Calculated properties

Q: What does r2SCAN give for the (11-20) surface of ScInAl2N4 (P3m1) (6.6 Å film)?
A: The EA is 3.12 eV.

Q: What does PBEsol give for a neutral Va_Au center in L12 Au3Pd (32 atoms per supercell)?
A: The mean outward displacement of first-shell atoms from the defect site is -0.045 Å and the maximum atomic displacement in the host lattice is 0.065 Å.

As measured, Mn2V2O7 (alpha, triclinic, P-1) has an ordered moment of 5.19 μB (single crystal, for Mn, 4 K, single-crystal neutron diffraction refinement).
Task: estimate the WC result for Mn2V2O7 (C2/m).
Answer: maximum site-projected spin moment 4.159 μ_B

Task: estimate the r2SCAN result for the (010) surface of GaAlS3 (Cc) (12.8 Å film).
Answer: ionisation energy 6.70 eV

Q: What does r2SCAN give for the (110) face of chalcopyrite BeSiAs2 (No. 122) (11.3 Å slab)?
A: The avg. NN distance r_NN is 2.263 Å, the film thickness t from the outermost nuclear positions is 9.961 Å and the shortest interatomic distance d_min is 2.202 Å.

Q: What does PBE give for the (010) surface of MgLa2TiO6 (P21/c) (8.5 Å film)?
A: The γ_surf is 1.00 J/m^2.

Task: estimate the PET-OMat-S (machine-learned potential) result for a neutral Sn_Te center (site 2 of 2) in Sn2S2TeSe (No. 156) (36-site supercell, all Δμ = 0 relative to the elemental phases) (remark: doubtful: it includes the strain energy of another functional's geometry).
Answer: formation energy -0.32 eV

Q: What does PBE give for the (11-20) face of InBP2 (No. 156) (7.3 Å slab)?
A: The ionisation energy is 4.84 eV.

Q: What does PBEsol give for a neutral Al_B center (site 1 of 2) in GaAlB2P4 (No. 156) (32 atoms per supercell)?
A: The mean outward displacement of first-shell atoms from the defect site is 0.222 Å and the maximum atomic displacement in the host lattice is 0.299 Å.

Task: estimate the PBE result for the (100) face of orthorhombic MgSiN2 (No. 33) (8.0 Å slab).
Answer: γ_surf 1.82 J/m^2

Task: estimate the PBEsol result for the (111) face of Ag3Ni (No. 221) (9.0 Å slab).
Answer: workfunction 4.74 eV

Task: estimate the PBEsol result for a neutral Co_Si center in Ni3CoSi8 (No. 221) (24 atoms per supercell).
Answer: N(E) within ~0.4 eV of E_F 0.364 states/eV per atom, spin polarization around the Fermi energy -18.28 %, cell spin magnetic moment 1.644 μ_B and maximum site-projected spin moment 1.158 μ_B

Q: What does r²SCAN+D3(BJ) give for a 2D slab of Sn3SSe5 (No. 8) (layer count 2)?
A: The cleavage energy is 0.30 J/m^2.

Q: What does PET-OMat-S (machine-learned potential) give for ordered Cd0.5Hg0.5S (No. 160)?
A: The volume per atom is 26.5 A^3/atom.

Task: estimate the PBEsol result for the (110) surface of zinc-blende BP (F-43m) (6.4 Å film).
Answer: avg. NN distance r_NN 1.908 Å, film thickness t from the outermost nuclear positions 5.078 Å and shortest interatomic distance d_min 1.887 Å

Task: estimate the PBEsol result for AuCdP3 (No. 12).
Answer: Au–neighbour distance averaged over the 2 closest atoms 2.347 Å and Cd–neighbour distance averaged over the 2 closest atoms 2.641 Å

Task: estimate the PBE result for the (11-20) face of rhombohedral AlBiO3 (No. 161) (5.4 Å slab).
Answer: EA 2.62 eV

Task: estimate the PBEsol result for a P_S center (next to 3 Cd and 1 Zn) in Zn2Cd2S3Se (No. 156) (P doping level: 8.33%).
Answer: lattice parameter a 3.980 Å, unit cell dimension c 13.27 Å, average nearest-neighbor distance at the 4-coordinate dopant site 2.423 Å and ΔV/V (per-atom volumes) -0.068 %

Q: What does r2SCAN give for a Ge_Si center in Rh2LiSi2 (No. 127) (1 of 12 replaced)?
A: The ΔE_sub is 0.71 eV.

Q: What does PBEsol give for the (11-20) face of AlB2 (No. 191) (10.5 Å slab)?
A: The N(E) within ~0.2 eV of E_F is 0.168 states/eV per atom.

Task: estimate the r2SCAN result for Bi substituting for Sn (3-fold site) in Ge2Si3C3Sn2 (R3m) (1 in 8).
Answer: N(E) within ~0.4 eV of E_F 0.103 states/eV per atom

Task: estimate the PET-OMat-S (machine-learned potential) result for ordered Mg0.75Hg0.25Te (No. 215).
Answer: heat of formation -0.69 eV atom⁻¹

Task: estimate the PBE result for a Cl_B center (site 1 of 2) in ordered Ta0.5Nb0.5B (No. 38) (Cl doping level: 7.14%).
Answer: N(E) within ~0.4 eV of E_F 0.337 states/eV per atom

Task: estimate the r2SCAN result for Zr2Hf2S5Se3 (No. 8).
Answer: harmonic mean of the directional hole effective masses 0.463 m_e

Task: estimate the SevenNet-l3i5 (machine-learned potential) result for Al2NiPt (No. 123).
Answer: volume per atom 13.4 A^3/atom

Q: What does PBEsol+D3(BJ) give for AlGa2B3N3As3 (P-62m)?
A: The electron effective mass is 0.28 m_e.

Task: estimate the PBEsol result for Cd3HgSSe3 (R3m).
Answer: heat of formation -0.48 eV atom⁻¹

Q: What does MACE-MPA-0 (machine-learned potential) give for the (110) face of NiCoFe2 (No. 123) (7.2 Å slab)?
A: The γ_surf is 2.41 J/m^2.

Task: estimate the r2SCAN result for CuNiRu (No. 107).
Answer: N(E) within ~0.2 eV of E_F 1.199 states/eV per atom and average Fermi velocity 2.866 10⁵ m/s

Task: estimate the PET-OMat-S (machine-learned potential) result for Ir2Co (Immm).
Answer: volume per atom 13.3 A^3/atom

Q: What does r2SCAN give for the (001) surface of AlSc2N3 (I4/mmm) (6.5 Å film)?
A: The EA is 1.87 eV.

Task: estimate the PBEsol result for NbTaLiNaO6 (No. 146).
Answer: computed E_gap 3.16 eV